According to HSE03, Ti3Mo5 (space group P4/mmm) (+2.4% biaxial strain in the (110) plane) has a calculated E_gap of 0.00 eV.
At the PBEsol level, PtPdNiGa (space group Pmmm) (remark: doubtful: two programs disagree under PBEsol) shows an index of refraction at 193 nm of 1.653.
At the PBEsol level, TaCr3S8 (space group R-3m) (spins parallel) shows an a-axis length of 6.744 Å, a cell parameter along the c axis of 15.97 Å, a calculated density of 4.699 g/cm3 and an average nearest-neighbour interatomic distance of 2.348 Å.
At the MACE-MPA-0 (machine-learned potential) level, Mn5Pt (space group Cmmm) shows a Voigt–Reuss–Hill shear modulus of 76.56 GPa, a Young's modulus E in the Hill approximation of 181.9 GPa, a frequency of the highest optical mode at Γ in the computed cell of 193.7 cm^-1, a Poisson's ratio (Voigt–Reuss–Hill average) of 0.188, a vL (polycrystal) of 4.387 km s⁻¹ and a shear sound speed (polycrystalline) of 2.719 km s⁻¹.
At the TPSS level, ScInO3 (space group Pmn2_1) (using the YScO3 cell parameters) shows a calculated E_gap of 2.06 eV.
According to SevenNet-0 (machine-learned potential), InGa6Sb5As2 (space group R3m) (+1.5% equibiaxial strain in (0001)) has a strain energy Es of 2.992 meV/atom and an average in-plane normal stress (+ tensile, − compressive) of 1.064 GPa.
At the LDA level, AgAuZnGeTe4 (space group I-4) shows a density of states within about 0.2 eV of the Fermi energy of 0.164 states/eV per atom.
At the PBEsol level, FeIn2 (space group Fddd) (using the OsIn2 cell parameters) shows an average nearest-neighbour interatomic distance of 2.772 Å and an average Fe-site bond length (10 nearest neighbors) of 2.883 Å.
According to r2SCAN+D3(BJ), Pt5SSe4Te5 (space group P3m1) has an a-axis length of 3.888 Å, a cell parameter along the c axis of 25.34 Å, a calculated density of 9.815 g/cm3, an average nearest-neighbour interatomic distance of 2.597 Å, a minimum first-shell coordination distance d_min of Se of 2.547 Å and a first-shell Se bond distance (max.) of 2.580 Å.
According to PBE0, AuNaS (space group Cmcm) has a calculated E_gap of 3.76 eV.
In experiments on WO3 (P-1), the band gap is 2.6 eV (δ (triclinic), before transition to ε phase near -40 C). According to r²SCAN, delta-WO3 has a calculated E_gap of 1.76 eV.
At the PET-OMat-S (machine-learned potential) level, CaWO4 (space group I41/a) (+1% biaxial strain in the (100) plane) shows a strain energy Es of 0.505 meV/atom and an average in-plane normal stress (+ tensile, − compressive) of 0.592 GPa.
According to optB88-vdW, MgAl2SiO6 (space group R-3) has a CBM effective mass of 0.39 m₀.
According to optB88-vdW, SnPtS4 (space group P-4m2) has an E_f of -0.54 eV per atom.
Measurements on unstrained Fe3Si (Fm-3m) find a saturation moment per atom of 1.2 μB (saturation magnetization). At the r²SCAN level, Fe3Si (space group Fm-3m) (+2.4% strain along [001], no Poisson relaxation) shows a magnetization M of 1.75 μ_B/atom.
At the r²SCAN level, Sc2TaFe2 (space group Cmmm) shows a density of states within about 0.2 eV of the Fermi energy of 0.519 states/eV per atom.